{"formula": "C₁₆H₁₁BrO", "sg": "P2₁/c, #14", "case": "1.5 GPa", "xc": "HSE06+D3", "computed band gap E_g [eV]": 2.59}
{"formula": "In₂MoNaF₆", "sg": "I4/mmm, #139", "xc": "hybrid DFT (HSE06)", "computed band gap E_g [eV]": 2.66}
{"formula": "ordered In₀.₅Sc₀.₅N", "sg": "P3m1, #156", "xc": "DFT (r2SCAN)", "computed band gap E_g [eV]": 1.11}
{"formula": "GaPtTiLi", "sg": "P-43m, #215", "xc": "hybrid DFT (HSE06)", "computed band gap E_g [eV]": 0.00}
{"formula": "Y4SnPTe2", "sg": "Imma", "case": "C2/m order with 46% unlike pairs", "xc": "DFT (r2SCAN)", "computed band gap E_g [eV]": 0.00}
{"formula": "PbGeAs2", "sg": "I-42d", "xc": "mBEEF", "remark": "doubtful: it relaxed to a cell whose proportions differ from the given one's by over 8%", "computed band gap E_g [eV]": 0.00}
{"formula": "GaCoV₂", "sg": "Immm, #71", "case": "shear strain of +3.38% between the [001] and [010] directions", "xc": "DFT (PBEsol)", "computed band gap E_g [eV]": 0.00}
{"formula": "Zn₁₁Ca₂Ba", "sg": "Immm, #71", "xc": "DFT (PBEsol)", "computed band gap E_g [eV]": 0.00}
{"formula": "SnGa₂In₂O₈", "sg": "C2/m, #12", "xc": "hybrid DFT (HSE06)", "computed band gap E_g [eV]": 3.20}
{"formula": "C₆H₄ClNO₂", "sg": "P-1, #2", "xc": "r²SCAN+D3(BJ)", "computed band gap E_g [eV]": 3.67}
{"formula": "PtRu₄Nb₃", "sg": "I4/mmm, #139", "xc": "hybrid DFT (HSE06)", "computed band gap E_g [eV]": 0.00}
{"formula": "Ir4Mn", "sg": "C2/m", "case": "at 8 GPa", "xc": "DFT (r2SCAN)", "computed band gap E_g [eV]": 0.00}
{"formula": "CuCa₂Ge₂", "sg": "C2/m, #12", "case": "-1% uniaxial strain parallel to [100]", "xc": "DFT (PBEsol)", "computed band gap E_g [eV]": 0.00}
{"formula": "SeTe", "sg": "C2/m, #12", "case": "-1% (001) biaxial strain", "xc": "r²SCAN+rVV10", "computed band gap E_g [eV]": 0.00, "measured": "unstrained Se0.5Te0.5 (alloy, P3121): optical gap 0.75 eV (approximate, nominal composition, optical absorption)"}
{"formula": "NiGa2O4", "sg": "Imma", "xc": "PBEsol+DMFT", "computed band gap E_g [eV]": 3.09, "measured": "NiGa2O4 (alloy, Fd-3m): band gap 3.8 eV (film, spectroscopic ellipsometry)"}
{"formula": "Pt₂VS₆", "sg": "R-3, #148", "case": "magnetic moments reversed on every other (10-10) plane", "xc": "hybrid DFT (HSE06)", "remark": "doubtful: the cells may differ in a second way, such as a distortion that only some of them made, so their differences needn't come from the stated change", "computed band gap E_g [eV]": 0.73}
{"formula": "Au₂BeGeO₄", "sg": "I-4, #82", "xc": "hybrid DFT (HSE06)", "remark": "doubtful", "computed band gap E_g [eV]": 0.49}
{"formula": "Ni₃CoTi₄Si₄", "sg": "Pm, #6", "xc": "DFT (r2SCAN)", "computed band gap E_g [eV]": 0.00}
{"formula": "MnRu₂", "sg": "P-3m1, #164", "xc": "hybrid DFT (HSE06)", "remark": "not the ground state", "computed band gap E_g [eV]": 0.00}
{"formula": "C2N4O4Te3", "sg": "C2/c", "case": "at 6 GPa", "xc": "MN12-SX", "computed band gap E_g [eV]": 0.57}
{"formula": "AlB2-type zirconium diboride", "case": "uniaxial strain ∥ [1-100]: -3%, transverse dimensions constant", "xc": "HSEsol", "computed band gap E_g [eV]": 0.00}
{"formula": "WSe2", "sg": "P-6m2", "case": "at 1.5 GPa", "xc": "MS-PBEl", "computed band gap E_g [eV]": 1.15, "measured": "WSe2 (P63/mmc): band gap 1.2 eV (n-type)"}
{"formula": "ordered Sc₀.₂In₀.₆Al₀.₂N", "sg": "Imm2, #44", "case": "+3% (001) biaxial strain", "xc": "hybrid DFT (HSE06)", "computed band gap E_g [eV]": 1.57}
{"formula": "Sn₂MgO₃", "sg": "C2/m, #12", "case": "-3% (001) biaxial strain", "xc": "mBEEF", "computed band gap E_g [eV]": 1.75}